DFT results

## LaScGeTe (P42/mmc)
DFT (r2SCAN) results
magnetic moment per atom: 0.00 μ_B/atom

## calcium yttrium platinum antimonide CaYPt2Sb2 (P-4m2)
DFT (r2SCAN) results
magnetic moment per atom: 0.00 μ_B/atom

## scandium tantalum oxide ScTaO4 (P-42_1m)
DFT (r2SCAN) results
formation energy: -3.46 eV/atom

## Fe-Pd-Pt compound FePd12Pt3 (Im-3m), H_{i}
DFT (r2SCAN) results
binding energy (BE) of one additional H atom: -0.03 eV
relaxation volume of one H interstitial: 2.5 Å³
H-induced change in net cell magnetic moment (one atom added): -0.81 μ_B
loss of net moment upon insertion of a single hydrogen atom: 0.81 μ_B

## AlGeSbO6 (P42nm)
DFT (r2SCAN) results
self-trapped hole (STH) binding energy: 0.13 eV
STH level depth: 1.10 eV

## W-Ru compound WRu3 (P6_3/mmc), (0001) surface
DFT (r2SCAN) results
remark: on (0001), O next to W, H to Ru and W
kinetic barrier to dissociation of surface-bound H2O with the r2SCAN meta-GGA: 0.53 eV
r2SCAN transition-state energy for H2O dissociation: -0.06 eV

## Ba16 Hg1 O48 Sr7 U8 (I4/mmm)
DFT (r2SCAN) results
mean atomic volume: 17.6 Å3/atom

## kotulskite (PdTe) (P63/mmc)
DFT (r2SCAN) results
mean atomic volume: 21.7 Å3/atom
experiment: volume 21.17 Å³/atom (diffraction)

## Rh-Bi compound RhBi2 (Pa-3), (100) surface, slab: large
the study of adsorption in BEEF-vdW (on RPBE's structures) results
σ(E_ads) of OH from the BEEF-vdW ensemble: 0.22 eV
σ(E_ads) of OOH from the BEEF-vdW ensemble: 0.35 eV
BEEF-vdW ensemble standard deviation of E_ads(OH) − E_ads(OOH): 0.18 eV

## C12 Ge1 Si11 (P31m)
r²SCAN+rVV10 results
shear elastic modulus: 198 GPa
Young's modulus: 461 GPa

## Al2 S1 Te2 (Imm2)
r²SCAN+rVV10 results
formation energy: -0.73 eV/atom

## aluminum hafnium fluoride AlHfF7 (P2_1/c)
DD-RSH-CAM with spin-orbit coupling results
calculated band gap E_g: 13.28 eV

## AuCu3-type GdSn3, (331) surface
DFT (r2SCAN) results
E_vac − E_F: 3.85 eV

## Sc2Ti3C4 (C2/m)
DFT (r2SCAN) results
bulk modulus B_0: 162 GPa

## calcium titanium oxide Ca4Ti3O10 (Pmc2_1), (001) surface
DFT (r2SCAN) results
surface energy per unit area: 1.15 J/m²

## Se1 Si1 Te1 Zr2 (P4/nmm)
DFT (r2SCAN) results
formation energy: -1.14 eV/atom

## titanium carbide Ti2C (I4_1/amd)
DFT (r2SCAN) results
theoretical density: 4.47 g/cm3
formation energy ΔE_cp relative to the most competing phases: 57 meV atom⁻¹
cohesive energy: 6.36 eV/atom
D(E_F): 0.66 per eV per atom

## Tc-Os compound TcOs3 (P6_3/mmc)
DFT (r2SCAN) results
formation energy: -0.08 eV/atom

## Bi1 Pd3 Sb1 Te2 (P3m1)
r²SCAN+rVV10 results
magnetic moment per atom: 0.00 μ_B/atom

## rubidium gadolinium lutetium oxide Rb3GdLu2O6 (P6_3/mcm)
DFT (r2SCAN) results
remark: the magnetic order is undecided
magnetic moment per atom: 0.58 μ_B/atom

## Al2 As4 Ge1 Zn1 (Cmc2_1), start: r²SCAN
GW (G0W0@r²SCAN) results
calculated band gap E_g: 1.04 eV

## copper telluride CuTe2 (Pa-3)
r²SCAN+D4 results
theoretical density: 7.37 g/cm3
formation energy ΔE_cp relative to the most competing phases: 37 meV atom⁻¹
D(E_F): 0.57 per eV per atom

## calcium oxide CaO
hybrid DFT (HSE06) results
calculated smallest direct gap: 5.73 eV
experiment: smallest direct gap 6.88 eV (NaCl type, single crystal, 2 K, direct gap at X point)

## Ge1 In2 Li4 Mg1 S4 Te4 (P-42m)
DFT (r2SCAN) results
magnetic moment per atom: 0.00 μ_B/atom

## Sc-Hf-Ti-Ir compound Sc2HfTiIr4 (Pm)
DFT (r2SCAN) results
mean atomic volume: 16.4 Å3/atom

## monoclinic NiP2, no spin
DFT (r2SCAN) results
calculated band gap E_g: 0.50 eV
experiment: NiP2 (C2/c): optical gap 0.73 eV (298 K)

## ZrPt8Be4 (I4/mmm)
DFT (r2SCAN) results
formation energy: -0.67 eV/atom

## YCuWO6 (Pna21)
r²SCAN+U results
magnetic moment per atom: 0.00 μ_B/atom

## Hf5Ta3W4C12 (C2/m)
DFT (r2SCAN) results
bulk modulus B_0: 319 GPa

## hafnium lead nitride Hf2Pb2N (P-3m1)
DFT (r2SCAN) results
theoretical density: 12.05 g/cm3
cohesive energy: 5.40 eV/atom
D(E_F): 0.269 per eV per atom

## Ba2 Ca1 I2 O2 (I4/mmm)
DFT (r2SCAN) results
magnetic moment per atom: 0.00 μ_B/atom

## K2NaZn4InF12 (Imm2)
r²SCAN+rVV10 results
self-trapped hole (STH) binding energy: 1.63 eV
STH level depth: 3.31 eV